Simulation summary

CaMnSSe (space group R3m, #160) by AM05 (remark: not the ground state) => formation energy -1.20 eV per atom
Pt<sub>3</sub>Ag<sub>3</sub>SnSb (space group Pmm2, #25) by PBEsol => formation energy -0.09 eV per atom
Al<sub>5</sub>GaAs<sub>6</sub> (space group P31m, #157) by optB88-vdW (remark: doubtful: it includes the strain energy of another functional's geometry) => formation energy -0.57 eV per atom
Ta<sub>2</sub>Si<sub>4</sub>C<sub>5</sub> (space group R-3m, #166) by r2SCAN (remark: doubtful: it includes the strain energy of another functional's geometry) => formation energy -0.08 eV per atom
SnSi<sub>5</sub>Ge<sub>6</sub> (space group P3m1, #156) by LDA (remark: doubtful: it includes the strain energy of another functional's geometry) => formation energy 0.06 eV per atom
Ge<sub>2</sub>BiSbS<sub>5</sub> (space group R3m, #160) by LDA => formation energy -0.30 eV per atom
Hf<sub>3</sub>W<sub>3</sub>Zn<sub>4</sub> (space group Amm2, #38) by LDA (remark: doubtful: it includes the strain energy of another functional's geometry) => formation energy 0.14 eV per atom
ε-dititanium nitride by PET-OMat-S (machine-learned potential) => formation energy -1.37 eV per atom [expt.: formation enthalpy = -397.4 kJ/mol (handbook value quoted as experimental)]
rutile MgF2 (space group P42/mnm) by r2SCAN (remark: doubtful: it includes the strain energy of another functional's geometry) => formation energy -3.82 eV per atom [expt.: formation enthalpy = -1124.2 kJ/mol, or -3.8839 eV/atom (sellaite, 298.15 K)]
RhCoAl<sub>2</sub> (space group P4/mmm, #123) by PBE => formation energy -0.83 eV per atom
Ba<sub>2</sub>PbAs<sub>2</sub> (space group Cmc2<sub>1</sub>, #36) by PBEsol => formation energy -0.86 eV per atom
BaAl<sub>2</sub>TiO<sub>6</sub> (space group R32, #155) by SevenNet-l3i5+D3(BJ) (machine-learned potential) => formation energy -2.75 eV per atom
Bi<sub>2</sub>FeAlO<sub>6</sub> (space group C2/m, #12) by SCAN (remark: doubtful: it includes the strain energy of another functional's geometry) => formation energy -1.75 eV per atom
HgMnTe<sub>2</sub> (space group P-4m2, #115) by r2SCAN (remark: not the ground state; doubtful: it includes the strain energy of another functional's geometry) => formation energy -0.38 eV per atom
zinc metasilicate (ZnSiO<sub>3</sub>) (space group Cm, #8) by PBE => formation energy -1.95 eV per atom [expt.: ZnSiO3 (phase not stated): formation enthalpy = -1260 kJ/mol, or -2.612 eV/atom (298 K)]
TiZr2Zn (space group R-3m) by PBE => formation energy -0.03 eV per atom
MgCu<sub>2</sub>SnTe<sub>4</sub> (space group I-4, #82) by PET-MAD-S 1.6 (machine-learned potential) => formation energy -0.40 eV per atom
PbP (space group C2/m, #12) by LAK (remark: doubtful: it includes the strain energy of another functional's geometry) => formation energy 0.09 eV per atom
TaRhCo<sub>2</sub> (space group P4/mmm, #123) by revPBE => formation energy -0.32 eV per atom
tin monoxide (SnO) (space group Pmn2<sub>1</sub>, #31) by vdW-DF-cx (remark: doubtful: it relaxed to a cell whose proportions differ from the given one's by over 8%) => formation energy -1.32 eV per atom [expt.: SnO (tetragonal, P4/nmm): formation enthalpy = -286 kJ/mol, or -1.48 eV/atom]
LuTlSe<sub>2</sub> (space group R-3m, #166) by PET-OMat-S (machine-learned potential) => formation energy -1.36 eV per atom
Nb<sub>2</sub>CSi (space group R-3m, #166) by RPBE (remark: doubtful: it includes the strain energy of another functional's geometry) => formation energy -0.45 eV per atom
YSc<sub>2</sub>InN<sub>4</sub> (space group P4mm, #99) by PET-MAD-S 1.6 (machine-learned potential) => formation energy -1.56 eV per atom
ReSSe (space group P6<sub>3</sub>mc, #186) by optB88-vdW => formation energy -0.27 eV per atom